At the r2SCAN level, the point defect P_As (site 4 of 4) in AlGa6As7 (I-4m2) (substitution level 1/14) shows an energy of substitution of -0.14 eV. According to PET-MAD-S 1.6 (machine-learned potential), Ti4AlSiN2 (P-6m2) has a bulk modulus B_0 of 154 GPa. At the PBEsol level, the point defect Hf_Ti in TiZr5N6 (P-3m1) (substitution level 1/4) shows an energy of substitution of -0.19 eV. At the r2SCAN level, a neutral Hf interstitial in La2HfO5 (C2/c) (48-atom cell) (remark: doubtful: two programs disagree under PBEsol) shows a maximum local spin moment of 0.407 Bohr magnetons. At the BEEF-vdW level, a Co4Fe(10-11) slab (P-3m1) (8.5 Å thick film) (remark: doubtful: it includes the strain energy of another functional's geometry) shows an E_surf of 2.34 J/m2. According to LDA, U2AsN2 (P-3m1) has a density of electronic states g(E) within roughly 0.4 eV on either side of the Fermi level of 1.839 states/eV per atom, a spin polarization around the Fermi energy of 41.76 % and a maximum local spin moment of 0.818 Bohr magnetons. Experiment gives U2AsN2 (P-3m1) an ordered moment of 1.6 μB (for U, 4 K, neutron diffraction). At the BEEF-vdW level, the point defect S_Se (next to 2 Ga and 2 In) in ordered In1.5Ga1.5Se4 (R-3m) (substitution level 1/16) shows a density of electronic states g(E) within roughly 0.4 eV on either side of the Fermi level of 0.274 states/eV per atom. According to r2SCAN, the point defect Sc_Hf in ordered Hf0.5Ti0.5Te2 (Imma) (substitution level 1/4) has an energy of substitution of -0.62 eV. At the vdW-DF-cx level, a Sc2SbS(001) slab (Pnma) (13.1 Å thick film) shows a density of electronic states g(E) within roughly 0.2 eV on either side of the Fermi level of 0.785 states/eV per atom. At the r2SCAN level, TiW5Al2 (P-4m2) shows a mean atomic volume of 15.4 A^3/atom. According to HSE06, the (001) surface of CrSbS3 (Pnma) (12.5 Å film) has an E_vac − E_CBM of 4.09 eV. According to PBEsol, a (010) film of PtNi2 (about 11 Å thick) has a density of electronic states g(E) within roughly 0.2 eV on either side of the Fermi level of 1.493 states/eV per atom, a spin polarization around the Fermi energy of -63.67 % and a maximum local spin moment of 0.795 Bohr magnetons. At the PBEsol+D3 level, a ZnCd2Se3(11-20) slab (P3m1) (6.3 Å thick film) shows an E_vac − E_VBM of 5.69 eV. At the HSE06 level, an Au4YLa(110) slab (P4/mmm) (10.6 Å thick film) (remark: doubtful: it includes the strain energy of another functional's geometry) shows an E_surf of 0.77 J/m2. At the v2-sregTM level, the point defect As_Se (3-fold site) in MnTi4Se8 (R-3m) (substitution level 1/16) shows a density of electronic states g(E) within roughly 0.4 eV on either side of the Fermi level of 0.472 states/eV per atom, a spin polarization around the Fermi energy of -5.03 %, a net μ_spin per cell of 8.606 Bohr magnetons and a maximum local spin moment of 4.084 Bohr magnetons. At the SevenNet-0 (machine-learned potential) level, GaNi2AgF8 (Cmmm) shows a bulk modulus B_0 of 91 GPa. According to PBEsol, an AlAuCaSr(010) slab (Amm2) (8.7 Å thick film) has a vacuum work function of 2.95 eV. According to PBEsol, an InTi4C2P(11-20) slab (P-6m2) (6.2 Å thick film) has an E_surf of 2.43 J/m2. At the PBEsol level, an AlHf2N(11-20) slab (R-3m) (6.3 Å thick film) shows an E_surf of 2.15 J/m2. According to LDA, the point defect P_Se (site 4 of 4) in 4M-yttrium selenide fluoride (substitution level 1/16) (remark: doubtful: it includes the strain energy of another functional's geometry) has an energy of substitution of 3.09 eV. According to MACE-MPA-0 (machine-learned potential), a neutral Rh-on-Hf antisite in HfRh6Ga (P4/mmm) (32-atom cell, from the pure elements) has a defect formation enthalpy ΔH_f of 3.04 eV. At the SCAN+rVV10 level, AgRaLiAs2 (F222) shows a mean atomic volume of 23.2 A^3/atom. At the Stillinger-Weber (force field) level, CdHg4Te5 (I-4m2) shows a Voigt–Reuss–Hill shear modulus of 15.44 GPa, a VRH-averaged elastic modulus E of 41.31 GPa, a stiffness matrix element C11 of 65.03 GPa, a stiffness matrix element C12 of 27.51 GPa, a stiffness matrix element C13 of 34.60 GPa and a stiffness matrix element C33 of 57.85 GPa. Experiment gives Hg0.8Cd0.2Te (alloy, F-43m) a Young's modulus of 48.1 GPa (single crystal, (111) face, Bridgman-grown). According to HSE06, the (11-20) surface of CaHgI2 (R-3m) (11.0 Å film) has a calculated energy gap of 3.90 eV. At the HISS level, a CoMnGe(10-10) slab (P6_3/mmc) (3.5 Å thick film) shows a calculated energy gap of 0.00 eV. According to r2SCAN, PbIn15O24 (R-3) has a unit-cell edge length a of 14.45 angstrom and a c lattice constant of 8.829 angstrom. According to r2SCAN+rVV10, a neutral V-on-Ti antisite (site 1 of 3) in Hf2Ti3VN6 (Pm) (24-atom cell) has a density of electronic states g(E) within roughly 0.4 eV on either side of the Fermi level of 0.400 states/eV per atom, a spin polarization around the Fermi energy of 11.40 %, a net μ_spin per cell of 4.979 Bohr magnetons and a maximum local spin moment of 1.793 Bohr magnetons. At the HSE06 level, a Si4C(11-20) slab (R-3m) (7.0 Å thick film) shows a calculated energy gap of 0.00 eV. As measured, Si0.8C0.2 (alloy, amorphous) has a band gap of 2.0 eV (film, plasma-deposited from SiH4 and C2H4). At the PBEsol level, the (010) surface of CoPt3Ni2 (Cmmm) (17.0 Å film) shows a density of electronic states g(E) within roughly 0.2 eV on either side of the Fermi level of 1.302 states/eV per atom, a spin polarization around the Fermi energy of -49.80 % and a maximum local spin moment of 2.087 Bohr magnetons. At the r2SCAN level, Sc3Te4 (C2/m) shows a unit-cell edge length a of 15.32 angstrom, a lattice parameter b of 4.138 angstrom, a c lattice constant of 7.238 angstrom, a theoretical density of 5.281 g cm⁻³, a ⟨d_NN⟩ of 2.915 angstrom and a lattice parameter β (conventional cell) of 117.8 °. At the r2SCAN level, TiZrSe3Te (Pm) shows a density of electronic states g(E) within roughly 0.4 eV on either side of the Fermi level of 0.293 states/eV per atom. According to HSE06, a sheet of NbGeTe4 has a vacuum work function of 4.56 eV.